DFT results

1. Li2TaNbO6 [R-3], (11-20) surface, 7.7 Å film: HSE06@PBE electron affinity (EA) 3.40 eV
2. ordered InAs0.5Sb0.5 (11-20) [No. 156], d_slab = 8.9 Å: SCAN electron affinity (EA) 3.89 eV
3. zinc-blende ZnSe [F-43m], (110) surface, 10.1 Å film: DFT (PBE) electron affinity (EA) 3.98 eV [observed: electron affinity = 4.12 eV ((110) face, photoemission ionisation energy minus band gap)]
4. wurtzite AlP [P63mc], (11-20) surface, 9.7 Å film: PBE0@PBE electron affinity (EA) 3.37 eV
5. ferroelectric orthorhombic HfO2 (0 1 0), d_slab = 5.0 Å: DFT (PBEsol) electron affinity (EA) 3.66 eV [observed: HfO2 (phase not stated): electron affinity = 2.5 eV]
6. PbBr2 [No. 64], atomically thin sheet, 4 layers thick: rev-vdW-DF2 electron affinity (EA) 4.52 eV
7. NbMoReS6, neutral S monovacancy (next to 1 Mo and 2 Re) in a sheet, supercell size: 27 atoms: r2SCAN meta-GGA electron affinity (EA) 5.38 eV
8. BN, atomically thin sheet: rSCAN electron affinity (EA) 0.88 eV
9. SnGe2SeTe2 [P3m1], (010) surface, 4.2 Å film: vdW-DF electron affinity (EA) 3.89 eV
10. GaAlO3 (10-11) [No. 148], d_slab = 8.1 Å: PBE0@PBE electron affinity (EA) 3.67 eV
11. ordered In0.5Ga0.5As0.5Sb0.5 (11-20) [No. 160], d_slab = 6.6 Å: DFT (PBE) electron affinity (EA) 4.56 eV
12. ordered Sn0.25Si0.75 (11-20) [No. 156], 4.0 Å film with H-terminated surfaces: HSEsol electron affinity (EA) 2.53 eV
13. AlCl3 [No. 12], atomically thin sheet, 2 layers thick: rev-vdW-DF2 electron affinity (EA) 2.68 eV
14. HfPtS4 [No. 10], atomically thin sheet, 2 layers thick: PBE0@PBE electron affinity (EA) 4.67 eV
15. PbGeSSe (1 0 0) [No. 31], d_slab = 4.1 Å: DFT (PBEsol) electron affinity (EA) 3.66 eV
16. Rb2SiF6 [Fm-3m], (110) surface, 6.1 Å film: r2SCAN meta-GGA electron affinity (EA) 0.79 eV
17. ordered Sc0.5In0.5N (1 1 0) [No. 123], d_slab = 4.5 Å: DFT (PBEsol) electron affinity (EA) 3.79 eV
18. ZrO2 [P42/nmc], (100) surface, 5.4 Å film: RPBE electron affinity (EA) 1.75 eV [observed: ZrO2 (phase not stated): electron affinity = 2.5 eV]
19. MoSSe [P-3m1], sheet, 2 layers: DFT (PBEsol) electron affinity (EA) 3.78 eV
20. ilmenite-type ZnSnO3 (0001), d_slab = 18.7 Å: DFT (PBEsol) electron affinity (EA) 5.18 eV
21. MgZnO2 [P3m1], (11-20) surface, 6.6 Å film: PBE+D3(BJ) electron affinity (EA) 3.60 eV
22. ilmenite-type MgSnO3 (11-20) [No. 148], d_slab = 5.3 Å: r2SCAN+D3(BJ)-ATM electron affinity (EA) 4.47 eV
23. ordered Mg0.5Zn0.5Cl2 [No. 12], atomically thin sheet, 1L nanosheet: PBE+D3 electron affinity (EA) 3.32 eV
24. geversite (PtSb2), (0 0 1) surface plane, d_slab = 13.1 Å: r2SCAN meta-GGA electron affinity (EA) 4.65 eV